Calculated properties

With DFT-PBE, we obtain for W3MoO12 (P4, no. 75) (-1% uniaxial strain along [001]) a strain energy of 0.640 meV per atom and an applied uniaxial stress (σ > 0 for tension) of -1.255 GPa.
Calculations on Cu2PI (P3m1, no. 156) with PBE+D3(BJ) yield a formation energy from the elements of 0.12 eV atom⁻¹.
With GFN1-xTB (tight binding), we obtain for LiW6Se8 (R-3, no. 148) a mean atomic volume of 19.6 A^3/atom.
Calculations on SbB5N6 (R32) with DFT (LDA) yield a calculated bandgap energy of 0.00 eV.
Measurements on unstrained NiFe (alloy, Fm-3m) find an ordered moment of 2.6 μB (for Fe, neutron diffuse scattering). With vdW-DF, we obtain for NiFe (P4/nmm) (-2% biaxial strain in the (110) plane) an electronic DOS in a window of about ±0.2 eV centered on the Fermi energy of 0.869 states/eV per atom, an average Fermi velocity of 3.069 10⁵ m/s, a spin polarisation near the Fermi level of -51.62 % and a maximum site-projected spin moment of 2.588 Bohr magnetons.
Calculations on LiIrAl2 (Fm-3m, no. 225) with DFT-PBE yield an electronic DOS in a window of about ±0.2 eV centered on the Fermi energy of 0.395 states/eV per atom and an average Fermi velocity of 7.732 10⁵ m/s.
With DFT-PBEsol, we obtain for TaNbSb2 (Imm2, no. 44) (remark: without LO-TO splitting) a highest phonon wavenumber at q = 0 (without LO–TO splitting) of 238 1/cm.
With DFT-PBEsol, we obtain for NiCuGe2 (Pnnm) a formation energy from the elements of -0.15 eV atom⁻¹.
With DFT-PBEsol, we obtain for CdMnSSe (R3m, no. 160) an electronic DOS in a window of about ±0.4 eV centered on the Fermi energy of 0.182 states/eV per atom and a maximum site-projected spin moment of 4.130 Bohr magnetons.
With HSE03, we obtain for a sheet of VHfS2Se2 a net magnetic moment μ of 0.21 Bohr magnetons per atom.
Calculations on CsRbBi2F8 (P2/m) with PBE0@PBE (remark: doubtful: the k-points may have missed a band edge, or a crossing of bands) yield a calculated bandgap energy of 6.86 eV.
With DFT-PBEsol, we obtain for lithium hexafluoroarsenate (LiAsF6) (R-3, no. 148) (on the lattice of LiPF6) a wavenumber of the lowest-lying optical phonon at the Brillouin zone centre (negative if imaginary) of 118.8 1/cm, an ε_∞ (isotropic average) of 2.141, a mean long-wavelength refractive index of 1.463 and an extraordinary minus ordinary refractive index of 0.002.
With DFT-PBE, we obtain for lithium nickelate (LiNiO2) (C2/m, no. 12) a mean atomic volume of 8.6 A^3/atom.
Calculations on BaSrNb2O6 (Fm-3m, no. 225) with SevenNet-0 (machine-learned potential) yield an isotropic shear modulus μ (Hill approximation) of 72.24 GPa, a Hill Young's modulus E_H of 189.8 GPa, a C11 of 304.4 GPa, a C12 of 102.0 GPa, a C44 of 57.50 GPa and a Hill-averaged Poisson ratio of 0.313.
Calculations on cubic PbHfO3 (Pm-3m) with vdW-DF yield an isotropic shear modulus μ (Hill approximation) of 84.48 GPa, a Hill Young's modulus E_H of 214.3 GPa, a C11 of 286.0 GPa, a C12 of 88.03 GPa and a C44 of 75.99 GPa.
In the lab, NiPt (disordered, Fm-3m) shows a saturation moment per atom of 0.25 μB (disordered, vibrating sample magnetometer). With DFT-PBEsol, we obtain for CuAu-type NiPt a net magnetic moment μ of 0.48 Bohr magnetons per atom.